Ga7 In1 S1 Se7 (P3m1, trigonal), at p = 6 GPa | rev-vdW-DF2 | hole conductivity effective mass (directional harmonic mean) 0.209 m_e
Hf1 O10 V2 W1 (P4, tetragonal), at p = 10 GPa | AM05 (remark: doubtful) | hole conductivity effective mass (directional harmonic mean) 0.571 m_e
As1 Br1 Sr2 (R-3m, rhombohedral), at the lattice parameters of Sr2AsCl | PBEsol | hole conductivity effective mass (directional harmonic mean) 0.521 m_e | G_VRH 22.47 GPa | Young's modulus (Voigt–Reuss–Hill average) 56.58 GPa | C11 75.33 GPa | C12 23.55 GPa
ordered InSe0.5S0.5 (P2/m, monoclinic) | PBEsol | hole conductivity effective mass (directional harmonic mean) 0.278 m_e | G_VRH 20.57 GPa | Young's modulus (Voigt–Reuss–Hill average) 51.47 GPa | Poisson's ratio (Voigt–Reuss–Hill average) 0.251 | polycrystalline P-wave velocity 3.251 km/s
brookite TiO2, [010]–[001] shear strain: +6.75% | LDA | hole conductivity effective mass (directional harmonic mean) 1.604 m_e; vs experiment: unstrained TiO2 (anatase, I41/amd): hole mass = 0.8 m_e (298 K)
C13H16Ru (P212121, orthorhombic), at p = 4 GPa | HISS (remark: doubtful) | hole conductivity effective mass (directional harmonic mean) 5.603 m_e
C1 O2 (C2/c, monoclinic), at p = 3 GPa | EV93 | hole conductivity effective mass (directional harmonic mean) 2.957 m_e
CdI2-type HfS2, +1% uniaxial strain parallel to [0001] | vdW-DF-C09 | hole conductivity effective mass (directional harmonic mean) 0.667 m_e | E_strain 0.318 meV atom⁻¹ | σ (uniaxial, tension positive) 0.435 GPa
C1 N2 Zn1 (R-3m, rhombohedral) | LDA (remark: doubtful) | hole conductivity effective mass (directional harmonic mean) 0.874 m_e
C5 Ru1 Se5 (C2/c, monoclinic) | rVV10 | hole conductivity effective mass (directional harmonic mean) 1.030 m_e
O2 S2 Sb4 Se1 Te1 (P-1, triclinic), ordering with P-1 symmetry, 100% of pairs unlike | r²SCAN+D3(BJ) | hole conductivity effective mass (directional harmonic mean) 0.516 m_e | energy per atom referenced to the Cm atomic arrangement 1.495 meV atom⁻¹
C10H4F3NO2S (P21/c, monoclinic), at p = 6 GPa | TASK (remark: doubtful) | hole conductivity effective mass (directional harmonic mean) 4.219 m_e
S1 Se1 (P1, triclinic), biaxially strained by +2% in the (001) plane | GLLB-SC (remark: doubtful) | hole conductivity effective mass (directional harmonic mean) 0.968 m_e
Mg2 S2 Se1 Zn1 (Cmc21, orthorhombic) | PBEsol | hole conductivity effective mass (directional harmonic mean) 0.579 m_e
O1 P2 S2 (C2/m, monoclinic) | r²SCAN+D4 | hole conductivity effective mass (directional harmonic mean) 1.188 m_e
K1 Li4 Rb3 Te4 (I4mm, tetragonal) | GLLB-SC (remark: doubtful) | hole conductivity effective mass (directional harmonic mean) 0.946 m_e
Bi2 O2 Se1 (I4/mmm, tetragonal), [001]–[100] shear strain: +2.25% | LAK (remark: doubtful) | hole conductivity effective mass (directional harmonic mean) 0.573 m_e; vs experiment: unstrained Bi2 O2 Se1 (I4/mmm): hole mass = 0.3 m_e (single crystal, transverse, ARPES)
C2 N2 S2 Se1 (Pnma, orthorhombic), biaxially strained by +1.2% in the (001) plane | r²SCAN+D3(BJ)-ATM | hole conductivity effective mass (directional harmonic mean) 2.367 m_e | E_strain 0.284 meV atom⁻¹ | mean in-plane stress (negative in compression) 0.206 GPa
Zn4HgS4Te (Cm) | MS1 | hole conductivity effective mass (directional harmonic mean) 0.442 m_e
Au1 Ir1 S4 (P2/m, monoclinic), biaxially strained by +0.75% in the (001) plane | r²SCAN | hole conductivity effective mass (directional harmonic mean) 0.646 m_e | E_strain 1.348 meV atom⁻¹ | mean in-plane stress (negative in compression) 1.507 GPa
Cd1 Pb3 Se1 Te3 (Cm, monoclinic), (001) in-plane biaxial strain of +3%, no out-of-plane cell relaxation | r²SCAN (remark: doubtful) | hole conductivity effective mass (directional harmonic mean) 0.349 m_e | E_strain 18.08 meV atom⁻¹
Al1 Ga1 In2 P4 (R3m, rhombohedral), biaxially strained by +0.8% in the (0001) plane | LDA | hole conductivity effective mass (directional harmonic mean) 0.193 m_e
C6 N6 Na2 Pt1 (P-31m, trigonal), biaxially strained by +1.5% in the (0001) plane | r²SCAN (remark: doubtful) | hole conductivity effective mass (directional harmonic mean) 4.061 m_e
Al2 Ga3 N2 P3 (Cm, monoclinic) | r²SCAN | hole conductivity effective mass (directional harmonic mean) 0.424 m_e
C6H18N8O6Se2 (P-1, triclinic) | rVV10 (remark: doubtful) | hole conductivity effective mass (directional harmonic mean) 8.694 m_e
CH7P7O4 (Pc, monoclinic), biaxially strained by -1% in the (100) plane | r²SCAN+D3(BJ) (remark: doubtful) | hole conductivity effective mass (directional harmonic mean) 1.459 m_e
WMoS2Te2 (R3m) | TASK | hole conductivity effective mass (directional harmonic mean) 0.659 m_e
monoclinic benzene (C6H6) | LDA (remark: doubtful) | hole conductivity effective mass (directional harmonic mean) 2.164 m_e
Ba1 P2 Sr1 Zn1 (Cmc21, orthorhombic) | PBEsol | hole conductivity effective mass (directional harmonic mean) 0.333 m_e
Be3 Hg2 Se3 Te2 (Cm, monoclinic) | r²SCAN | hole conductivity effective mass (directional harmonic mean) 0.401 m_e
Au1 K3 O2 Rb2 Te1 (P-4m2, tetragonal) | r²SCAN+D3(BJ)-ATM (remark: doubtful) | hole conductivity effective mass (directional harmonic mean) 2.031 m_e
C7H9NO2S (P1, triclinic), at p = 1 GPa | rVV10 (remark: doubtful: the cell isn't fully relaxed) | hole conductivity effective mass (directional harmonic mean) 2.775 m_e